Within GGA-PBE, the (10-11) surface of rhombohedral Sb in R-3m (3.6 Å film) is found to have a surface energy of 0.21 J/m².
ordered In<sub>0.5</sub>Ga<sub>0.5</sub>S in R3m, #160 was studied in PBE+D3(BJ), where its lowest optical phonon at the zone centre (negative if imaginary) equals 56.22 cm⁻¹.
Within DFT-LDA, Ge<sub>2</sub>PbSn(11-20) surface in R3m, #160 (8.9 Å thin film) (remark: doubtful) is found to have a density of states within about 0.2 eV of the Fermi level of 0.123 states/eV per atom.
N incorporated on the C sublattice (site 1 of 2) in 4H-CSi (-1.5% equibiaxial strain parallel to (0001), N doping level 6.25%) was studied in PBE+D3, where its computed widest gap near the Fermi level equals 1.718 eV and its computed gap between filled and empty levels equals 0.000 eV. Experiment gives undoped CSi (4H, P63mc) a band gap of 3.2 eV (298 K).
Within GGA-PBEsol, NNb in P-62m, #189 is found to have a volume of 11.2 Å³ per atom. As measured, NNb (Fm-3m) has a volume of 10.47 Å³/atom (diffraction).
ordered Mg<sub>0.25</sub>Cd<sub>0.75</sub>O in Pm-3m, #221 was studied in GGA-PBEsol (remark: doubtful: the cell and its end members may not have kept one structure), where its energy of mixing from CdO and MgO in the Fm-3m structure equals 77.48 meV/atom.
S<sub>3</sub>TaTl(010) surface in Pnma, #62 (3.5 Å thin film) was studied in rev-vdW-DF2, where its electron affinity equals 5.21 eV.
A freestanding sheet of CdGeI<sub>4</sub> in Pm, #6 (1L) was studied in HSE06@PBE, where its electron affinity equals 3.58 eV.
Within GGA-PBE, InN<sub>2</sub>Y(001) surface in I4<sub>1</sub>/amd, #141 (4.6 Å thin film) (remark: doubtful: it includes the strain energy of another functional's geometry) is found to have a surface energy of 0.81 J/m².
PbSSnTe(11-20) surface in R3m, #160 (6.6 Å thin film) was studied in GGA-PBE, where its electron affinity equals 3.99 eV.
Within DFT-LDA, the (11-20) surface of MnTe in P63/mmc (6.1 Å film) is found to have a magnetic moment of 1.30 μB per atom.
Within MEAM (force field), the (111) surface of L12 Fe3Pt in Pm-3m (10.6 Å film) is found to have a surface energy of 2.32 J/m².
Within r²SCAN, a neutral Ir vacancy in Ta2NbIr in Fm-3m (32-atom cell) is found to have a density of states within about 0.4 eV of the Fermi level of 0.524 states/eV per atom.
BiN<sub>4</sub>SbZn<sub>2</sub> in I-4m2, #119 was studied in r²SCAN, where its density of states within about 0.4 eV of the Fermi level equals 0.168 states/eV per atom.
Within r²SCAN+D4, a freestanding sheet of In<sub>6</sub>SSe<sub>4</sub>Te in Cm, #8 (N = 2 layers) is found to have an electron effective mass of 0.18 electron masses.
Hf5Ga3 in P63/mcm was studied in MS2, where its density of states within about 0.4 eV of the Fermi level equals 0.707 states/eV per atom.
Within DFT-LDA, Pb incorporated on the In sublattice in rh-In<sub>2</sub>O<sub>3</sub> (1 out of 12) (remark: doubtful) is found to have a net spin moment of the cell of 0.396 μB and a largest spin moment on one atom of 0.087 μB.
ordered Hf<sub>0.5</sub>Ti<sub>0.5</sub>Ge(010) surface in Amm2, #38 (3.8 Å thin film) was studied in GGA-PBEsol, where its work function equals 4.17 eV.
As<sub>2</sub>Fe<sub>2</sub>Sr(101) surface in I4/mmm, #139 (11.3 Å thin film) was studied in r²SCAN, where its magnetic moment equals 1.07 μB per atom.
Within GGA-PBE, Bi incorporated on the W sublattice (site 1 of 2) in a sheet of MoS<sub>6</sub>W<sub>2</sub> (25% Bi-doped) is found to have a computed gap between filled and empty levels of 0.000 eV.
Within GGA-PBEsol, Ti substituting for Ga (site 4 of 4) in Ga4Al2PAs5 in P3m1 (1 in 12) is found to have a lattice constant a of 3.975 Å, a lattice constant c of 19.69 Å, a mean distance from the doped site to its 4 nearest neighbours of 2.475 Å and a change in volume per atom of 0.631 %.
A neutral vacancy on the vanadium sublattice in Ge<sub>3</sub>V in Pm-3n, #223 (32 atoms/cell) was studied in GGA-PBEsol, where its density of states within about 0.4 eV of the Fermi level equals 0.662 states/eV per atom, its spin polarisation near the Fermi level equals -6.85 %, its net spin moment of the cell equals 11.88 μB and its largest spin moment on one atom equals 1.455 μB.
ordered Cd<sub>0.8</sub>Hg<sub>0.2</sub>S(11-20) surface in R3m, #160 (6.3 Å thin film) was studied in GGA-PBE, where its ionization energy equals 5.82 eV.
Within AM05, ordered Hf<sub>0.5</sub>Ti<sub>0.5</sub>Si<sub>2</sub> in Amm2, #38 is found to have a density of states within about 0.2 eV of the Fermi level of 0.230 states/eV per atom.